Simulation summary

## PtRhTe2 (R3m)
r2SCAN+rVV10 results
ρ: 10.21 g cm⁻³
decomposition energy ΔE_d (compound minus competing phases): 117 meV per atom
E_coh: 4.51 eV/atom
N(E_F): 0.54 per eV per atom

## Tl3AsO4 (I-42m)
r2SCANh results
volume: 19.9 Å^3/atom

## Li2PdAl (F-43m)
PBE results
magnetic moment: 0.00 μ_B/atom

## RbYTe2 (P6_3/mmc, No. 194)
r2SCAN+rVV10 results
volume: 36.8 Å^3/atom

## Au3Sn (Pmmn)
r²SCAN results
ρ: 15.37 g cm⁻³
decomposition energy ΔE_d (compound minus competing phases): 55 meV per atom
E_coh: 3.39 eV/atom
N(E_F): 0.25 per eV per atom

## Rb2PdS6 (Pccm, No. 49)
r2SCAN+rVV10 results
volume: 26.4 Å^3/atom

## Na2PtSe2 (Immm, No. 71)
r2SCAN+rVV10 results
formation energy: -0.92 eV/atom

## VSbO5 (C2/c)
r²SCAN results
volume: 14.4 Å^3/atom

## Na5B3O6(C2O4) (P-1, No. 2)
r²SCAN results
magnetic moment: 0.00 μ_B/atom

## diiron silicide (Fe2Si) (P-3m1, No. 164)
PBE results
magnetic moment: 0.00 μ_B/atom

## LiCrPO4 (Pnma)
HSE06 results
formation energy: -2.33 eV/atom

## V4WO13 (Pmm2)
PBEsol results
volume: 12.7 Å^3/atom

## fluorite-type rhodium dihydride
derived from ABINIT (r2SCAN) and from the RPA on formation and cohesion (on PBE's orbitals) results
RPA correction to the formation energy: 0.13 eV/atom

## elpasolite K2LiScF6 (Fm-3m)
r2SCAN0 results
magnetic moment: 0.00 μ_B/atom

## NaLaI4 (P2/m, No. 10)
HSE06+D3 results
volume: 39.4 Å^3/atom

## tellurium dioxide (TeO2) (I-42d, No. 122)
r2SCAN+D4 results
volume: 14.4 Å^3/atom
experimental value: TeO2 (P41212): volume = 14.66 Å³/atom (diffraction)

## TlCu2O4 (C2/c, No. 15)
r²SCAN results
volume: 10.9 Å^3/atom

## RbRuOF4 (P21/m)
r2SCAN+rVV10 results
maximum local moment m_max: 1.39 μB
magnetization: 0.00 T
energy advantage of parallel spin alignment over the best alternative arrangement: -182 meV per magnetic atom

## CsAlCr2Se4 (F222, No. 22)
PBE results
volume: 32.2 Å^3/atom

## RbC4PO3 (P1, No. 1)
r2SCAN+rVV10 results
bulk modulus K: 65 GPa

## Cs2PtH4 (I4/mmm, No. 139)
r²SCAN results
formation energy: -0.48 eV/atom

## ordered FeSe0.5S1.5 (Pc, No. 7)
r2SCAN+rVV10 results
magnetic moment: 0.00 μ_B/atom

## TaCoB (P-62m)
PBE results
ρ: 12.62 g cm⁻³
decomposition energy ΔE_d (compound minus competing phases): 12 meV per atom
E_coh: 7.08 eV/atom
N(E_F): 0.60 per eV per atom

## Hg2NiWO6 (P1, No. 1)
r²SCAN results
maximum local moment m_max: 1.57 μB
magnetization: 0.00 T